Q: What does optB88-vdW give for PAsTe3 [P21/m]?
A: The theoretical band gap is 0.0 eV.

Task: estimate the PBEsol result for Ba4CuAuSb2 [#123].
Answer: formation energy -0.7 eV/atom

Task: estimate the PET-MAD-S 1.6 (machine-learned potential) result for Ga2SSe2 [C2/m].
Answer: formation energy -0.6 eV/atom

Task: estimate the PBEsol result for W2Ru [#164] (same cell size and shape as V2Ru).
Answer: elastic constant C33 932.1 GPa, elastic constant C44 127.4 GPa, Poisson's ratio (Hill average) 0.401, longitudinal speed of sound in a polycrystal 6.068 km/s, transverse speed of sound in a polycrystal 2.472 km/s and elastic Debye temperature 354.8 K

Task: estimate the PBEsol result for Y3O4At [#123].
Answer: formation energy -3.2 eV/atom

Task: estimate the SevenNet-l3i5 (machine-learned potential) result for Ti3Cu2In3 [#189] (+0.8% (0001) biaxial strain).
Answer: volume 18 Å³/atom

Q: What does r2SCAN give for Pd2Ge [#129]?
A: The bulk modulus is 161 GPa.

Task: estimate the HSE06+D3(BJ) result for C20H14N2S6 [#14] (under 1.5 GPa).
Answer: lowest optical phonon at the zone centre (negative if imaginary) 38.12 cm⁻¹

Task: estimate the HSE06 result for Ti2Co3NiAl10 [#38] (uniaxially strained by -0.8% along [010]).
Answer: theoretical band gap 0.0 eV

Task: estimate the HSE12 result for La2YBiTe2 [#44] (uniaxially strained by +2.4% along [001]).
Answer: theoretical band gap 0.0 eV

Q: What does PBEsol give for PtS2 [#164] (same cell size and shape as NiS2)?
A: The density of states within about 0.2 eV of the Fermi level is 0.119 states/eV per atom.

Task: estimate the r2SCAN result for CuC2N3 [#62] (+2% (001) biaxial strain).
Answer: volume 14 Å³/atom

Task: estimate the rMS-RPBEl result for Rb2TiBr5 [P4/mmm].
Answer: net magnetic moment 0.1 μB/atom

Experimentally, In2S3 (R-3c) has a volume of 21.83 Å³/atom (diffraction).
Q: What does rev-vdW-DF2 give for In2S3 [#166]?
A: The volume is 24 Å³/atom.

Q: What does revTPSS give for AgCu5P [#123]?
A: The density of states within about 0.2 eV of the Fermi level is 0.335 states/eV per atom.

Task: estimate the AM05 result for MoRu2 [#12].
Answer: volume 14 Å³/atom